Computed values

AlZnNb [Amm2] was studied in r2SCAN meta-GGA, where its mean atomic volume equals 15.2 Å³/atom.
Cu2Au5Al [Pbam] was studied in r2SCAN meta-GGA, where its mean atomic volume equals 15.7 Å³/atom.
As measured, Cs2HfF6 (P-3m1) has a volume of 19.65 Å³/atom (diffraction). Within r2SCAN meta-GGA, cesium hexafluorohafnate (Cs2HfF6) [P-3m1] is found to have a mean atomic volume of 19.5 Å³/atom.
CsAg2OsBr8 [P-1] was studied in r2SCAN+rVV10, where its mean atomic volume equals 30.2 Å³/atom.
Ho2PmRb3Se6 [C2/m] was studied in r2SCAN+rVV10, where its mean atomic volume equals 30.4 Å³/atom.
Ir2TiMg [Fm-3m] was studied in r2SCAN meta-GGA, where its mean atomic volume equals 14.6 Å³/atom.
Within r2SCAN meta-GGA, Ru6MoSc5 [Immm] is found to have a mean atomic volume of 16.0 Å³/atom.
Within r2SCAN meta-GGA, PtAuZn4 [C2/m] is found to have a mean atomic volume of 17.4 Å³/atom.
Within r2SCAN meta-GGA, TcSr3H7 [P6_3/mmc] is found to have a mean atomic volume of 15.2 Å³/atom.
Within r2SCAN+rVV10, PuScRb2Se4 [P2/m] is found to have a mean atomic volume of 29.5 Å³/atom.
Within r2SCAN+rVV10, Ca3TeS2 [P-3m1] is found to have a mean atomic volume of 25.6 Å³/atom.
V2TlRbO6 [C2/c] was studied in r2SCAN meta-GGA, where its mean atomic volume equals 18.3 Å³/atom.